Computed values

Compound  Symmetry  Theory  Result  measured
In$_{4}$CrBr$_{7}$  C2/m  r2SCAN+U+rVV10  net magnetization 0.11 T; spin polarisation at the Fermi level 16 %  -
CoPd$_{3}$  I4/mmm  r²SCAN  net magnetization 0.65 T; spin polarisation at the Fermi level -62 %  CoPd3 (alloy, Fm-3m): saturation moment per atom 0.85 μB (magnetic induction)
La$_{10}$Ga$_{3}$Te$_{3}$  P$\bar{6}$2m  r²SCAN  net magnetization 0.077 T; spin polarisation at the Fermi level 10 %  -
EuGe$_{2}$I$_{6}$  C2/m  r2SCAN+rVV10  net magnetization 0.24 T  -
FePd$_{2}$Ag  R$\bar{3}$m  r²SCAN  net magnetization 0.72 T; spin polarisation at the Fermi level -50 %  -
HgCr$_{2}$Se$_{3}$S  Imm2  r²SCAN  net magnetization 0.46 T  -
Fe3Al4  I4/mmm  r²SCAN  net magnetization 0.55 T; spin polarisation at the Fermi level 14 %  -
C15 HfFe2  Fd-3m  r²SCAN  net magnetization 0.99 T; spin polarisation at the Fermi level -5 %  net moment 1.12 μB/atom (at 4.2 K)
CeGa2Al2  I4/mmm  r²SCAN  net magnetization 0.14 T; spin polarisation at the Fermi level 6 %  -
ScMg4Zr  Pmmm  r²SCAN  net magnetization 0.087 T; spin polarisation at the Fermi level 9 %  -
Mn$_{3}$Ta$_{2}$S$_{8}$  Pbam  r²SCAN  net magnetization 0.40 T; spin polarisation at the Fermi level -100 %  -
Rb$_{3}$Ce$_{2}$InSe$_{6}$  C2/m  r2SCAN+rVV10  net magnetization 0.062 T  -
Fe$_{2}$NiPt  P4/mmm  r²SCAN  net magnetization 1.64 T; spin polarisation at the Fermi level -51 %  Fe2NiPt (L1_0, P4/mmm): saturation magnetisation 1.66 T (film on MgO, nominal 25 at.% Ni, SQUID magnetometry)
SrOs$_{2}$O$_{8}$  C2/m  r2SCAN+rVV10  net magnetization 0.13 T; spin polarisation at the Fermi level 100 %  -
LaTiSi$_{2}$O$_{7}$  C2  r2SCAN+U  net magnetization 0.085 T  -
MnNi$_{14}$Al  P4/mmm  r²SCAN  net magnetization 0.83 T; spin polarisation at the Fermi level -70 %  -
Bi$_{4}$Mn$_{6}$O$_{19}$  I23  r2SCAN+U  net magnetization 0.58 T; spin polarisation at the Fermi level 100 %  -
Ni$_{3}$Rh$_{4}$  Cm  r²SCAN  net magnetization 0.59 T; spin polarisation at the Fermi level -15 %  -
V$_{3}$Fe$_{4}$  R$\bar{3}$  r²SCAN  net magnetization 0.62 T; spin polarisation at the Fermi level 20 %  -
LiAlCr$_{4}$Te$_{8}$  F$\bar{4}$3m  r2SCAN+rVV10  net magnetization 0.38 T  -
Fe$_{2}$(PO$_{4}$)Cl  C2/c  r2SCAN+U  net magnetization 0.21 T  -
Y$_{4}$ScMg  P4/mmm  r²SCAN  net magnetization 0.023 T; spin polarisation at the Fermi level -8 %  -
ScFeRhIr  F$\bar{4}$3m  r²SCAN  net magnetization 0.91 T; spin polarisation at the Fermi level -40 %  -
GdThPd2  Amm2  r²SCAN  net magnetization 0.92 T; spin polarisation at the Fermi level 4 %  -